DFT results

BaLaZrN3 (P21/m) | DFT-r2SCAN | electron DOS mass m$_{de}$ 0.93 m0 | effective density of states in the conduction band at 300 K 2.3e+19 cm⁻³ | energy of the next conduction band above the lowest one 1.04 eV | m$_h$ 0.90 m0 | effective hole mass for density of states calculations 1.3 m0 | effective density of states in the valence band at 300 K 3.6e+19 cm⁻³
FrYSe$_4$ (P4/nbm) | DFT-HSE06 | calculated smallest direct gap 1.73 eV | calculated SOC-corrected band gap 1.25 eV | calculated direct band gap with SOC 1.72 eV
SrInTaO$_5$ (C2/c) | DFT-r2SCAN | energy spacing of the two uppermost valence bands 0.14 eV
LiBaIrF$_6$ (P312) | r2SCAN shifted to the HSE06 gap | E$_{onset}$ (direct absorption, α = 1/μm) 4.76 eV | calculated energy difference ΔE (absorption onset minus band gap) 0.06 eV | E$_{onset}$ (direct absorption, α = 10/μm) 8.79 eV | linear absorption coefficient (direct transitions, 589 nm) 0.00 per μm | ideal PCE at 0.5 μm absorber thickness (direct transitions only) 0.0 %
Sn$_6$P$_2$Se$_3$S (C2/m) | r2SCAN+rVV10 | Im ε$_{inter}$ at ħω = 0.5 eV 44 | Im ε$_{inter}$ at ħω = 0.75 eV 10 | Im ε$_{inter}$ at ħω = 1 eV 5.9 | Im ε$_{inter}$ at ħω = 1.25 eV 8.1 | Im ε$_{inter}$ at ħω = 1.5 eV 17 | Im ε$_{inter}$ at ħω = 2 eV 43
Sr3RhAu (P21/c) | DFT-r2SCAN | nearest-neighbour spacing d(Rh–Rh) 2.71 Å | nearest-neighbour Sr–Rh distance 2.99 Å | nearest-neighbour Sr–Au distance 3.13 Å
t-HfO$_2$ | DFT-r2SCAN | G-modulus 63.7 GPa | elastic modulus (E) 173 GPa | Poisson ratio 0.36 | density 10.5 g/cc | K 194 GPa | universal anisotropy index A^U 7.9; vs measured: HfO2 (P21/c): shear modulus = 109.2 GPa (powder, sonic resonance at room temperature); HfO2 (PbCl2 type, Pnma): bulk modulus = 340 GPa; HfO2 (monoclinic, P21/c): Young's modulus = 240 GPa (298 K); HfO2 (phase not stated): Poisson's ratio = 0.2, density = 10.2 g/cm³
stannite Cu$_2$HgGeTe$_4$ | r2SCAN+rVV10 | compression modulus 55 GPa